PET-OMAD-S (machine-learned potential) predicts that Ca4Pd3Ag (Pmm2, no. 25) has a cell volume per atom of 23.2 Å^3/atom.

PBEsol gives Mg2Hf2SbAs (Cmcm, no. 63) a cell volume per atom of 21.1 Å^3/atom.

PET-OMAD-S (machine-learned potential) predicts that SrRhZnIn (R3m) has a cell volume per atom of 23.6 Å^3/atom.

r²SCAN+rVV10 gives Ni5GeAs2 (Immm, no. 71) a cell volume per atom of 12.5 Å^3/atom.

PBEsol gives LaScZnIn (P42/mmc, no. 131) a cell volume per atom of 24.2 Å^3/atom.

HSE06 predicts that Ba3La6Co2Cu (P-31m, no. 162) has a cell volume per atom of 39.1 Å^3/atom.

MS1 gives K2NaP (Cmcm, no. 63) a cell volume per atom of 30.9 Å^3/atom.

PBEsol gives Nb5Bi (Cmmm, no. 65) a cell volume per atom of 18.5 Å^3/atom.

PET-MAD-S 1.6 (machine-learned potential) gives Y4InSeS2 (I-4m2, no. 119) a cell volume per atom of 24.5 Å^3/atom.

LDA predicts that AtBr3 (Cmc21, no. 36) has a cell volume per atom of 33.1 Å^3/atom.

rev-vdW-DF2 gives ZrTi3Se8 (P-3m1) a cell volume per atom of 22.4 Å^3/atom.

r2SCAN predicts that Zn4PS2Cl (I4/mmm, no. 139) has a cell volume per atom of 17.0 Å^3/atom.

PET-OMat-S (machine-learned potential) gives Hf2NiSi3 (Fmmm, no. 69) a cell volume per atom of 15.6 Å^3/atom.

PET-OMat-S (machine-learned potential) predicts that Mg6TeSe5 (C2/m, no. 12) has a cell volume per atom of 21.9 Å^3/atom.

r2SCAN gives BaMg2Ag2Ga2 (R-3m, no. 166) a cell volume per atom of 23.3 Å^3/atom.

PBEsol gives Nb3ON2 (P4/mmm, no. 123) a cell volume per atom of 12.4 Å^3/atom.

r²SCANh predicts that Cs4MgP2 (R-3m, no. 166) has a cell volume per atom of 46.2 Å^3/atom.

r2SCAN gives ordered Mg0.4Zn0.6O (Imm2, no. 44) a cell volume per atom of 11.8 Å^3/atom.

r²SCAN+rVV10 predicts that MgNi2Ga (P4/mmm, no. 123) has a cell volume per atom of 12.7 Å^3/atom.

MACE-MPA-0 (machine-learned potential) predicts that Co2Ag3Cu3 (C2/m, no. 12) has a cell volume per atom of 14.2 Å^3/atom.

rev-vdW-DF2 predicts that ZrSn2Se6 (P-31c, no. 163) has a cell volume per atom of 26.3 Å^3/atom.

PET-OMat-S (machine-learned potential) predicts that NbW2Ta (Immm) has a cell volume per atom of 17.1 Å^3/atom.

r²SCAN+D4 gives Al2Cu (P21/m) a cell volume per atom of 14.0 Å^3/atom. As measured, Al2Cu (I4/mcm) has a volume of 14.96 Å³/atom (diffraction).

MACE-MPA-0 (machine-learned potential) gives Hf3ZrTi4Al6 (Imm2, no. 44) a cell volume per atom of 17.9 Å^3/atom.